| Formula | Space group | Method | Equilibrium volume V0 within the random phase approximation (RPA) [Å³ per atom] | expt. |
|---|---|---|---|---|
| Sr2Rh5B4 | Fmmm | the RPA on the volume (on r2SCAN's orbitals) | 14.19 | volume 14.64 Å³/atom (diffraction) |
| thortveitite-type O₇Sc₂Si₂ | - | the RPA on the volume (on r2SCAN's orbitals) | 11.53 | volume 11.47 Å³/atom (diffraction) |
| AlNbO₆Ti | #102 | the RPA on the volume (on r2SCAN's orbitals) | 10.35 | - |
| ordered K₀.₅Li₀.₅F | #129 | the RPA on the volume (on r2SCAN's orbitals) | 12.99 | - |
| N₂SnTh₂ | #139 | the RPA on the volume (on r2SCAN's orbitals) | 23.00 | - |
| Al₄HfO₈ | #12 | the RPA on the volume (on r2SCAN's orbitals) | 10.77 | - |
| H₃NiTi | #63 | the RPA on the volume (on r2SCAN's orbitals) | 7.01 | - |
| O₄SiZn₂ | #122 | the RPA on the volume (on r2SCAN's orbitals) | 11.44 | O4SiZn2 (R-3): volume 12.52 Å³/atom (diffraction) |
| La₃Si₄Th₃ | #38 | the RPA on the volume (on r2SCAN's orbitals) | 26.09 | - |
| InLi₆Rh | #38 | the RPA on the volume (on r2SCAN's orbitals) | 15.99 | - |
| Al₂B₂CoFe₂ | #65 | the RPA on the volume (on r2SCAN's orbitals) | 10.05 | - |
| LiCo(PO4)(OH) | P-1 | the RPA on the volume (on r2SCAN's orbitals) | 8.83 | - |
| AgInSeTe | #24 | the RPA on the volume (on r2SCAN's orbitals) | 30.48 | - |
| KNa(OH)2 | I4/mcm | the RPA on the volume (on PBEsol's orbitals) | 11.93 | - |
| NiPbTh | #216 | the RPA on the volume (on r2SCAN's orbitals) | 24.04 | - |
| Ga₄O₈Si | #12 | the RPA on the volume (on r2SCAN's orbitals) | 10.46 | - |